Calculated properties

compound  space group  system  method  remark  electron work function [eV]  lab value
hcp Pd  P63/mmc  (0001) surface, 9.3 Å film  PBE  -  5.25  Pd (Fm-3m): work function 5.12 eV (given as minus the chemical potential of the bulk metal)
ScMnNi2P2(010) surface  Pmc2_1, No. 26  6.9 Å thick  PBE  -  2.72  -
HfPtSe2Te2  -  Zr substituting for Hf in a sheet, 1 in 6  LDA  doubtful  4.56  -
NiSi2  Fm-3m  (111) surface, 6.2 Å film  PBE  -  4.58  NiSi2 (Fm-3m): work function 5.03 eV
ordered NiGe0.5Si0.5(100) surface  Pmn2_1, No. 31  3.4 Å thick  RPBE  -  4.50  -
MnReGe2(001) surface  P2_1, No. 4  14.4 Å thick  PBEsol  -  4.63  -
ordered RhSi0.5Ge0.5(010) surface  Pmc2_1, No. 26  6.4 Å thick  PBE  -  4.21  -
alpha-Ti(0001) surface  -  20.4 Å thick  optB88-vdW  -  4.68  work function 4.45 eV ((0001) face)
krutaite (CuSe2)  -  (001) surface, 6.0 Å thick  r2SCAN  -  5.36  -
ZnIn2(101) surface  I4/mcm, No. 140  4.3 Å thick  LDA  -  4.25  -
Ni2Si  Pnma  (010) surface, 3.7 Å film  PBE  -  4.61  Ni2Si (Pnma): work function 4.94 eV
L12 Fe3Ge(111) surface  -  8.3 Å thick  LDA  -  4.57  -
YAlGe(010) surface  Cmcm, No. 63  5.2 Å thick  PBEsol  -  3.04  -
HfSeTe  P3m1, No. 156  two-dimensional (2D) nanosheet, thickness of 5 layers  LDA  doubtful  5.13  -
FePtNi  P3m1  (11-20) surface, 6.7 Å film  LDA  -  4.61  -
ordered PtGe0.5Si0.5  -  (100) slab, thickness ≈ 8 Å, indexed as {110} in the underlying tetragonal cell, Ta substituted for the outermost Ge  PBE  -  4.70  -